## BaOs2O6 [No. 162]
HSE06 hybrid DFT results
net magnetic moment μ: 0.0 μ_B/atom

## Cs2(N3)Br [No. 139]
HSE06 hybrid DFT results
calculated energy band gap: 5.3 eV

## CrCl3 (chromic chloride) [No. 12]
r2SCAN+U+rVV10 results
remark: the magnetic order is undecided
net magnetic moment μ: 0.8 μ_B/atom
experimental value: CrCl3 (R-3): saturation moment per atom = 0.72 μB (in a saturating field, magnetometry)

## LiLuW2O8 [No. 13]
HSE06 hybrid DFT results
average volume per atom: 12 Å3/atom

## Cs2AuInI6 [No. 139]
r2SCAN+rVV10 results
calculated energy band gap: 0.4 eV

## RbRuOF4 [C2/m]
r2SCAN+rVV10 results
net magnetic moment μ: 0.0 μ_B/atom

## LuAcO3 [No. 140]
HSE06 hybrid DFT results
enthalpy of formation: -3.5 eV/atom

## PdIF [No. 7]
r2SCAN+rVV10 results
calculated min. direct gap: 0.73 eV